Compound	Symmetry	System	Functional	Remark	Result	experiment
Nb₂Co₂SiGe	P4̄m2	[001] axis strained uniaxially by +1.2%	r2SCAN	doubtful	average electron effective mass 0.27 m0	-
ordered ZnS₀.₂₅Se₀.₇₅	Pmn2₁	-	LDA	-	E_form -0.62 eV/atom	-
Sc₂GaAlN₄	I4̄	[110] axis strained uniaxially by +3%	SCAN	-	calculated electronic band gap 3.18 eV	-
CoPS	Pca2₁	-	WC	doubtful	hole effective mass (harmonic mean over directions) 0.525 m0	-
Mo₂SSe₂Te	P3m1	biaxially strained by +1% in the (0001) plane	HSE03	-	calculated lowest direct band-gap energy E_dir 0.756 eV	-
Cu4HF3	Pm-3m	-	PBEsol	-	E_form -0.40 eV/atom	-
AgSbTe	Pnma	-	PBEsol	-	Debye temperature from elastic wave velocities 137.8 K	-
Mo3Rh4Co	Cmm2	-	OFR2	-	E_form -0.03 eV/atom	-
Ruddlesden-Popper Ba2ZrO4	I4/mmm	+3% shear strain between [001] and [100]	DD-RSH-CAM	-	calculated electronic band gap 5.84 eV	-
ordered W₀.₅Mo₀.₅	Fd3̄m	-	r2SCAN+SOC	-	volume per atom 15.8 Å³ per atom	-
Ti₆CoPd	I4/mmm	-	PBEsol	-	K0 144 GPa	-
Lu₂S₂Te	Immm	-	rev-vdW-DF2	-	E_form -1.93 eV/atom	-
Cd₂Zn₆SeSTe₆	Cm	-	r2SCAN	-	average electron effective mass 0.13 m0	-
CaLaMg	I4mm	-	WC	-	N(E) within ~0.2 eV of EF 1.120 states/eV per atom; average band velocity magnitude at EF 2.459 10⁵ m/s	-
Pb₃ZrTi₂O₉	Pm	[001] axis strained uniaxially by +1.6%	r2SCAN	-	volume per atom 13.5 Å³ per atom	-
NiPt₃Te₄	Fmmm	-	TM	-	volume per atom 25.2 Å³ per atom	-
NdBiTe	P4/nmm	-	PET-OMat-S (machine-learned potential)	-	volume per atom 32.0 Å³ per atom	-
W₂TiMoTe₈	P3m1	[11̄00] axis strained uniaxially by -1.6%	mBEEF	-	calculated electronic band gap 0.00 eV	-
Ag₂Mo₂O₇	P1̄	-	PBEsol	-	calculated lowest direct band-gap energy E_dir 1.295 eV	smallest direct gap = 2.71 eV (diffuse reflectance)
KPN₂	Fd3̄m	-	mBEEF	-	E_form -0.71 eV/atom	-
Mn₂Pt₅Co	P3m1	-	r2SCAN	-	N(E) within ~0.2 eV of EF 0.632 states/eV per atom; spin polarisation in the vicinity of the Fermi level 8.47 %; highest spin moment of any atom 4.035 μB	-
ZnSnS₃	R3̄	-	LDA	doubtful: it includes the strain energy of another functional's geometry	E_form -0.57 eV/atom	-
CoGa₂O₆	Pnnm	spin-polarized, FM	optB88-vdW	doubtful: it includes the strain energy of another functional's geometry	E_form -1.32 eV/atom	-
PtSn4	Ccce	+2.25% shear strain between [010] and [001]	LDA	-	calculated electronic band gap 0.00 eV	unstrained PtSn4 (orthorhombic PtSn4 type, Ccce): band gap = 0 eV (metallic, no gap)